DFT results

PET-OMat-S (machine-learned potential) predicts that LaIrSi3 (I4mm) (+2% biaxial strain in the (001) plane) has a volume of 18.7 Å³ per atom. Experimentally, unstrained LaIrSi3 (I4mm) has a volume of 18.04 Å³/atom (diffraction). RPBE+SOC predicts that θ-TaN (P-6m2) has a volume of 11.1 Å³ per atom. When it is measured, the volume is 10.78 Å³/atom (diffraction).